DFT results

Q: What does DFT (r2SCAN) give for Sc2MgPd4Al [R-3m]?
A: The shear elastic modulus is 40.0 GPa, the elastic modulus is 108 GPa, the Poisson's ratio is 0.36, the calculated density is 7.18 g cm⁻³, the incompressibility K is 125 GPa and the universal elastic anisotropy (A_U) is 0.66.

Q: What does DFT (r2SCAN) give for SrMgPt2Ga2 [P-3m1]?
A: The shear elastic modulus is 35.4 GPa, the elastic modulus is 93.1 GPa, the Poisson's ratio is 0.31, the calculated density is 8.80 g cm⁻³, the incompressibility K is 79.2 GPa and the universal elastic anisotropy (A_U) is 0.74.

Task: estimate the DFT (r2SCAN) result for VNi6Ge [P4/mmm].
Answer: shear elastic modulus 99.5 GPa, elastic modulus 260 GPa, Poisson's ratio 0.31, calculated density 9.02 g cm⁻³, incompressibility K 224 GPa and universal elastic anisotropy (A_U) 0.54

Q: What does r2SCAN+rVV10 give for C4H12Si [Pnma]?
A: The shear elastic modulus is 4.0 GPa, the elastic modulus is 9.9 GPa, the Poisson's ratio is 0.24, the calculated density is 0.94 g cm⁻³, the incompressibility K is 6.3 GPa and the universal elastic anisotropy (A_U) is 0.20.

Q: What does DFT (r2SCAN) give for Y4Pd3Sn [Pmm2]?
A: The shear elastic modulus is 22.1 GPa, the elastic modulus is 60.7 GPa, the Poisson's ratio is 0.38, the calculated density is 6.94 g cm⁻³, the incompressibility K is 79.9 GPa and the universal elastic anisotropy (A_U) is 2.0.

Q: What does r2SCAN+rVV10 give for BaGa2Te2S2 [Cccm]?
A: The shear elastic modulus is 16.4 GPa, the elastic modulus is 41.7 GPa, the Poisson's ratio is 0.27, the calculated density is 4.58 g cm⁻³, the incompressibility K is 29.3 GPa and the universal elastic anisotropy (A_U) is 1.0.

Task: estimate the r2SCAN+U result for BiCoRhO6 [P312].
Answer: shear elastic modulus 78.4 GPa, elastic modulus 194 GPa, Poisson's ratio 0.24, calculated density 7.63 g cm⁻³, incompressibility K 112 GPa and universal elastic anisotropy (A_U) 0.66

Task: estimate the DFT (r2SCAN) result for Rh2MnGa [Fm-3m].
Answer: shear elastic modulus 83.6 GPa, elastic modulus 220 GPa, Poisson's ratio 0.32, calculated density 10 g cm⁻³, incompressibility K 199 GPa and universal elastic anisotropy (A_U) 0.83

Task: estimate the DFT (r2SCAN) result for Sc2ZrRh3 [Cmmm].
Answer: shear elastic modulus 29.5 GPa, elastic modulus 83.3 GPa, Poisson's ratio 0.41, calculated density 7.98 g cm⁻³, incompressibility K 153 GPa and universal elastic anisotropy (A_U) 3.6

Task: estimate the DFT (r2SCAN) result for Zn2WMoN4 [P-6m2].
Answer: shear elastic modulus 123 GPa, elastic modulus 323 GPa, Poisson's ratio 0.31, calculated density 9.88 g cm⁻³, incompressibility K 281 GPa and universal elastic anisotropy (A_U) 1.5

Task: estimate the r2SCAN+U result for Ca4Mn2Al2O11 [Fmmm].
Answer: shear elastic modulus 87.5 GPa, elastic modulus 223 GPa, Poisson's ratio 0.28, calculated density 4.02 g cm⁻³, incompressibility K 165 GPa and universal elastic anisotropy (A_U) 0.12

Task: estimate the DFT (r2SCAN) result for Cu2AlSe2S [Cc].
Answer: shear elastic modulus 24.6 GPa, elastic modulus 66.8 GPa, Poisson's ratio 0.36, calculated density 4.74 g cm⁻³, incompressibility K 77.1 GPa and universal elastic anisotropy (A_U) 1.2

Task: estimate the r2SCAN+rVV10 result for Zn3TeSe2 [Cc].
Answer: shear elastic modulus 28.1 GPa, elastic modulus 73.2 GPa, Poisson's ratio 0.30, calculated density 5.50 g cm⁻³, incompressibility K 61.8 GPa and universal elastic anisotropy (A_U) 0.81

Q: What does DFT (r2SCAN) give for Bi3InO6 [R-3]?
A: The shear elastic modulus is 32.3 GPa, the elastic modulus is 83.9 GPa, the Poisson's ratio is 0.30, the calculated density is 8.41 g cm⁻³, the incompressibility K is 69.3 GPa and the universal elastic anisotropy (A_U) is 0.18.

Q: What does DFT (r2SCAN) give for ScFe2B2C [I4/mmm]?
A: The shear elastic modulus is 84.2 GPa, the elastic modulus is 218 GPa, the Poisson's ratio is 0.30, the calculated density is 5.07 g cm⁻³, the incompressibility K is 178 GPa and the universal elastic anisotropy (A_U) is 2.4.

Task: estimate the DFT (r2SCAN) result for Ca2IrPd3Sn4 [P-4m2].
Answer: shear elastic modulus 24.1 GPa, elastic modulus 66.5 GPa, Poisson's ratio 0.38, calculated density 8.10 g cm⁻³, incompressibility K 85.9 GPa and universal elastic anisotropy (A_U) 0.37

Task: estimate the DFT (r2SCAN) result for HfSi2 [Fddd].
Answer: shear elastic modulus 111 GPa, elastic modulus 264 GPa, Poisson's ratio 0.19, calculated density 8.12 g cm⁻³, incompressibility K 139 GPa and universal elastic anisotropy (A_U) 0.34
When HfSi2 (Cmcm) is measured, the density is 7.98 g/cm³.

Q: What does DFT (r2SCAN) give for SrMoO2N [P4/mmm]?
A: The shear elastic modulus is 121 GPa, the elastic modulus is 305 GPa, the Poisson's ratio is 0.26, the calculated density is 6.12 g cm⁻³, the incompressibility K is 211 GPa and the universal elastic anisotropy (A_U) is 0.19.

Task: estimate the DFT (r2SCAN) result for Mg3ZnO4 [R-3m].
Answer: shear elastic modulus 111 GPa, elastic modulus 274 GPa, Poisson's ratio 0.24, calculated density 4.47 g cm⁻³, incompressibility K 173 GPa and universal elastic anisotropy (A_U) 0.38

Task: estimate the r2SCAN+rVV10 result for V2WTe6 [C2/m].
Answer: shear elastic modulus 21.6 GPa, elastic modulus 52.3 GPa, Poisson's ratio 0.21, calculated density 7.45 g cm⁻³, incompressibility K 28.0 GPa and universal elastic anisotropy (A_U) 1.7

Q: What does r2SCAN+rVV10 give for C16H12N2O5Zn [P21]?
A: The shear elastic modulus is 5.3 GPa, the elastic modulus is 14.2 GPa, the Poisson's ratio is 0.33, the calculated density is 1.79 g cm⁻³, the incompressibility K is 11.9 GPa and the universal elastic anisotropy (A_U) is 7.4.

Q: What does DFT (r2SCAN) give for Cr5Se8 [C2/m]?
A: The shear elastic modulus is 34.0 GPa, the elastic modulus is 85.2 GPa, the Poisson's ratio is 0.25, the calculated density is 5.56 g cm⁻³, the incompressibility K is 56.3 GPa and the universal elastic anisotropy (A_U) is 0.28.

Task: estimate the DFT (r2SCAN) result for RuAs3O9 [P-1].
Answer: shear elastic modulus 21.6 GPa, elastic modulus 48.2 GPa, Poisson's ratio 0.11, calculated density 3.79 g cm⁻³, incompressibility K 17.0 GPa and universal elastic anisotropy (A_U) 2.4

Task: estimate the DFT (r2SCAN) result for orthorhombic YF3 [Pnma].
Answer: shear elastic modulus 55.5 GPa, elastic modulus 145 GPa, Poisson's ratio 0.30, calculated density 5.06 g cm⁻³, incompressibility K 116 GPa and universal elastic anisotropy (A_U) 0.94
When it is measured, the density is 5.069 g/cm³.

Q: What does DFT (r2SCAN) give for PrPdZn [P-62m]?
A: The shear elastic modulus is 27.3 GPa, the elastic modulus is 74.1 GPa, the Poisson's ratio is 0.35, the calculated density is 8.15 g cm⁻³, the incompressibility K is 84.6 GPa and the universal elastic anisotropy (A_U) is 0.25.

Q: What does DFT (r2SCAN) give for Sn (elemental tin) [P6/mmm]?
A: The shear elastic modulus is 25.8 GPa, the elastic modulus is 66.8 GPa, the Poisson's ratio is 0.29, the calculated density is 7.17 g cm⁻³, the incompressibility K is 54.0 GPa and the universal elastic anisotropy (A_U) is 2.1.
Experiment gives Sn (I41/amd) a Young's modulus of 50 GPa, a Poisson's ratio of 0.36 and a bulk modulus of 52.9 GPa. Experiment gives Sn (tetragonal, I41/amd) a shear modulus of 18.4 GPa. Experiment gives Sn (white tin, I41/amd) a density of 7.3 g/cm³ (293 K).

Task: estimate the DFT (r2SCAN) result for PtGe (platinum monogermanide) [C2/m].
Answer: shear elastic modulus 32.6 GPa, elastic modulus 91.2 GPa, Poisson's ratio 0.40, calculated density 13.1 g cm⁻³, incompressibility K 142 GPa and universal elastic anisotropy (A_U) 3.3

Task: estimate the DFT (r2SCAN) result for Zr5TaGe4 [P4/m].
Answer: shear elastic modulus 90.9 GPa, elastic modulus 225 GPa, Poisson's ratio 0.24, calculated density 8.14 g cm⁻³, incompressibility K 141 GPa and universal elastic anisotropy (A_U) 0.18

Task: estimate the DFT (r2SCAN) result for Sc2N [P63mc].
Answer: shear elastic modulus 53.2 GPa, elastic modulus 136 GPa, Poisson's ratio 0.28, calculated density 3.58 g cm⁻³, incompressibility K 103 GPa and universal elastic anisotropy (A_U) 2.9

Q: What does DFT (r2SCAN) give for Sc3Ir7P4 [C2/m]?
A: The shear elastic modulus is 96.5 GPa, the elastic modulus is 253 GPa, the Poisson's ratio is 0.31, the calculated density is 12.8 g cm⁻³, the incompressibility K is 225 GPa and the universal elastic anisotropy (A_U) is 0.29.

Task: estimate the DFT (r2SCAN) result for MgMoPd6 [P4/mmm].
Answer: shear elastic modulus 83.7 GPa, elastic modulus 217 GPa, Poisson's ratio 0.29, calculated density 10.5 g cm⁻³, incompressibility K 176 GPa and universal elastic anisotropy (A_U) 0.39

Task: estimate the DFT (r2SCAN) result for TmMn6Ge6 [P6/mmm].
Answer: shear elastic modulus 99.3 GPa, elastic modulus 240 GPa, Poisson's ratio 0.21, calculated density 8.28 g cm⁻³, incompressibility K 136 GPa and universal elastic anisotropy (A_U) 0.11